- WTe2 [Pmn2_1]: DFT-LDA electronic DOS in a window of about ±0.4 eV centered on the Fermi energy 0.289 states/eV per atom
- CaZn2Cu3 [Cmmm], +3% axial strain in the [100] direction: DFT (PBEsol) (remark: doubtful: the k-mesh, or the interpolation on it, may be too coarse) electronic DOS in a window of about ±0.2 eV centered on the Fermi energy 0.438 states/eV per atom
- V2SeS [C2/m]: DFT (PBEsol) volume 14 A^3/atom
- Fe2CoPd [P4/mmm]: SevenNet-l3i5 (machine-learned potential) (remark: doubtful: it relaxed to a cell whose proportions differ from the given one's by over 8%) Voigt–Reuss–Hill shear modulus 60.26 GPa, Young's modulus E in the Hill approximation 159.2 GPa, single-crystal elastic constant C11 263.9 GPa, single-crystal elastic constant C12 36.60 GPa, single-crystal elastic constant C13 133.9 GPa, single-crystal elastic constant C33 203.2 GPa
- MgYAuPb [F-43m], +2% biaxial strain in the (001) plane: AM05 (remark: doubtful) strain energy E_s 3.007 meV per atom
- rock salt LaS, (001) biaxial strain, ε = +2%: r2SCAN meta-GGA calculated band gap E_g 0.0 eV; vs measured: unstrained LaS (Fm-3m): band gap 0 eV (a metal, no gap)
- ordered In0.5Al0.5P0.5As0.5 [Pmm2], (001) biaxial strain, ε = -3%: HSE06@PBE calculated minimum direct band gap 1.873 eV
- PtNiSi [P63/mmc]: rSCAN DOS at E_F 0.489 states/eV per atom
- InBSb2 [P-4m2], -1% biaxial strain in the (001) plane: DFT (PBE) lowest zone-center optical phonon frequency (negative if imaginary) 40.40 cm⁻¹
- Cu3Sn [P6_3/mmc], +3% axial strain in the [1-100] direction: MACE-MPA-0 (machine-learned potential) volume 15 A^3/atom; vs measured: unstrained Cu3Sn (Cmcm): volume 14.29 Å³/atom (293 K, diffraction)
- HfZrAs4 [Pmn21], -1.5% biaxial strain in the (100) plane: revPBE electronic DOS in a window of about ±0.4 eV centered on the Fermi energy 0.169 states/eV per atom, strain energy E_s 5.909 meV per atom, average in-plane normal stress (+ tensile, − compressive) -3.159 GPa
- rock salt RbBr [Fm-3m], (001)-plane biaxial strain: +2%, cell clamped out of plane: DFT (PBEsol) average nearest-neighbor distance 3.424 angstrom, minimum distance from Rb to its nearest neighbors 3.424 angstrom, maximum distance from Rb to its first-shell neighbors 3.492 angstrom
- Nb2VN3 [C2/m], (001) biaxial strain, ε = +1%: PET-OMat-S (machine-learned potential) strain energy E_s 3.452 meV per atom, average in-plane normal stress (+ tensile, − compressive) 5.347 GPa
- Fe7W [Im-3m]: WC magnetization M 1.7 μB per atom
- In3Na5O4 [P2]: vdW-DF-cx calculated band gap E_g 0.0 eV
- ordered PbZr0.5Ti0.5O3 [P4mm], (001) biaxial strain, ε = +1%: DFT-LDA calculated band gap E_g 1.6 eV
- ZnTeMoO6, sheet: PBE0@PBE EA 3.9 eV
- MgZrS3 [P1]: r2SCAN meta-GGA hole conductivity effective mass (directional harmonic mean) 1.310 m_e
- Cd2ZnSeTe2 [P3m1], (10-10) biaxial strain, ε = +1.6%: PET-OMAD-S (machine-learned potential) volume 31 A^3/atom
- ZnSiN2 [R3m]: r2SCAN+rVV10 calculated band gap E_g 1.1 eV
- K5AuCSe [R3m]: PBE+D3(BJ) electronic DOS in a window of about ±0.2 eV centered on the Fermi energy 0.848 states/eV per atom
- Hf2Zr2SnSe10 [R-3m]: MACE-MPA-0 (machine-learned potential) (remark: doubtful: it relaxed to a cell whose proportions differ from the given one's by over 8%; without LO-TO splitting) highest-frequency Γ mode without LO–TO splitting 205 cm⁻¹
- theta-Al2Cu [I4/mcm]: PBE+D3(BJ) electronic DOS in a window of about ±0.2 eV centered on the Fermi energy 0.346 states/eV per atom
- LiLaSn2O6 [P4/mmm]: MACE-MPA-0 (machine-learned potential) volume 13 A^3/atom
- Cd5Hg2SeTe6 [Imm2], (001) biaxial strain, ε = +3%: r2SCAN meta-GGA calculated minimum direct band gap 0.454 eV
- TiWCo4 [F-43m], -3% axial strain in the [110] direction: EAM (force field) strain energy E_s 8.261 meV per atom, uniaxial stress (tension positive) -6.956 GPa
- MnFe4Co2 [Fmm2], (001) biaxial strain, ε = +1.6%: MEAM (force field) strain energy E_s 5.923 meV per atom, average in-plane normal stress (+ tensile, − compressive) 4.935 GPa
- ZrSnSe4 [P-4m2], at 3 gigapascals: DFT (PBE) relative change in volume ΔV/V_0 -4.855 %
- Ti4NiP [P4/mcc], (100) biaxial strain, ε = -0.75%: DFT (PBEsol) (remark: doubtful) lattice strain perpendicular to the (100) planes 0.893 %
- ordered In0.5Ga0.5YN2 [P-42m], (100) biaxial strain, ε = -1.5%: DFT (PBE) strain energy E_s 2.579 meV per atom, average in-plane normal stress (+ tensile, − compressive) -1.732 GPa
- InGa3Se2S2 [P3m1], +3% uniaxial strain along [1-100]: DFT-LDA volume 23 A^3/atom
- Hg3S2Te [P3m1], cell parameters taken from Cd3S2Te: WC calculated band gap E_g 0.0 eV